Simulation summary

Calculations on a nanosheet of Pt1 S2 Se2 Zr1 (Pm, no. 6) (2 monolayers) with r²SCAN+D3(BJ) (remark: doubtful) yield an ionization potential of 5.7 eV.
Calculations on a Bi-for-Si substitution (Bi_{Si}) in Mg1 Si1 Te3 (R3m, no. 160) (1-in-7 replacement) with rVV10 yield a density of states within about 0.4 eV of the Fermi level of 0.603 states/eV per atom.
Calculations on MgCo2 (P63/mmc) with DFT (PBEsol) yield a lattice constant a of 4.745 Å and a lattice constant c of 7.770 Å. In the lab, it shows a = 4.855, c = 7.941 Å (powder X-ray diffraction).
Calculations on a Sb-for-W substitution (Sb_{W}) in ordered W₀.₅Mo₀.₅Se₂ (P6̄m2, no. 187) (1-in-4 replacement) with DFT (PBE) yield a net spin moment of the cell of 0.997 μB and a largest spin moment on one atom of 0.328 μB.
With MACE-MPA-0 (machine-learned potential), we obtain for a (001)-oriented surface of Au1 C1 Sr2 (Cmcm, no. 63) (10.0 Å thick film) a surface energy of 0.4 J/m².
With DFT (PBEsol), we obtain for a nanosheet of Hf2 Pt2 S7 Se1 (remark: doubtful) an electron affinity of 5.0 eV.
Calculations on the (100) surface of YNbO4 (P21) (10.4 Å film) with PBE0@PBE yield a theoretical band gap of 5.5 eV. When bulk YNbO4 (C2/c) is measured, the optical gap is 4.3 eV (luminescence excitation spectrum).
With DFT-LDA, we obtain for Ge2 S5 Sb1 Sc1 (P3m1, no. 156) a hole mass (harmonic mean over directions) of 0.575 m_e.
With DFT (PBE), we obtain for a neutral Si-on-Ta antisite defect (Si_{Ta}) in Nb1 Si6 Ta2 (C222, no. 21) (36-site supercell) a density of states within about 0.4 eV of the Fermi level of 0.327 states/eV per atom.
Calculations on Ag1 Au2 Pd2 Pt1 (Amm2, no. 38) with TPSS (remark: doubtful: it includes the strain energy of another functional's geometry) yield an energy of mixing from Pt3Au2Ag and Pd3Au2Ag in the Amm2 structure of -0.394 meV/atom.
Calculations on a (110)-oriented surface of rock-salt ZrN (Fm3̄m, no. 225) (6.5 Å thick film) with rev-vdW-DF2 yield a density of states within about 0.2 eV of the Fermi level of 0.495 states/eV per atom.
With rVV10, we obtain for a neutral O interstitial in δ-MoN (P63mc) (32-atom cell) a density of states within about 0.4 eV of the Fermi level of 0.421 states/eV per atom.
With DFT (PBE), we obtain for a neutral Cl vacancy (V_{Cl}) (site 1 of 2) in ordered NaCl₀.₇₅Br₀.₂₅ (Immm, no. 71) (32-atom supercell at -0.75% equibiaxial strain parallel to (100), pure elements as reservoirs) a defect formation energy of 4.4 eV.
Calculations on a (010)-oriented surface of Al2 As3 Ga1 In1 Sb1 (Cm, no. 8) (10.4 Å thick film) with DFT-LDA yield an electron affinity of 4.3 eV.
Calculations on Si substituting for Sb in In3AsSb2 (Cm) (under +2.25% of biaxial strain in the (001) plane, 1 in 10) with SevenNet-0 (machine-learned potential) yield a substitution energy of 0.8 eV.
Calculations on the (100) surface of YCo2Ge2 (I4/mmm) (3.9 Å film) with DFT (PBEsol) yield a work function of 4.3 eV.
With DFT (PBE), we obtain for Hf1 Te8 W1 (P422, no. 89) a bulk modulus of 33 GPa.
Calculations on Nb substituting for Re in ReMoO6 (P4/nmm) (1 in 4) with DFT (PBE) yield a density of states within about 0.4 eV of the Fermi level of 0.122 states/eV per atom.
With vdW-DF-cx, we obtain for a (112̄0)-oriented surface of C1 Ca1 F1 K1 O3 (P6̄m2, no. 187) (10.3 Å thick film) an ionization potential of 5.7 eV.
With DFT-LDA, we obtain for WMoO6 (Pmn21) a mean electron mass of 0.75 electron masses.
Calculations on a (010) slab of Mo1 Ta1 (t_film ≈ 14 Å, surface ∥ parent {110}_cubic, outermost Ta → W) with DFT (PBE) yield a work function of 4.6 eV.
Calculations on a neutral O vacancy (V_{O}) in cubic spinel ZnGa₂O₄ (28-site supercell) with HSEsol yield a theoretical widest gap near the Fermi level of 2.153 eV and a theoretical gap between filled and empty levels of 2.153 eV.
With revTPSS, we obtain for a neutral Te vacancy (V_{Te}) (next to 1 Bi and 2 Sc) in a sheet of Bi1 Sc1 Se1 Te2 (20-site supercell) (remark: doubtful) an electron affinity of 4.7 eV.
Calculations on the (11-20) surface of MgZnO2 (R3m) (6.5 Å film) with SevenNet-l3i5 (machine-learned potential) yield a surface energy of 1.1 J/m².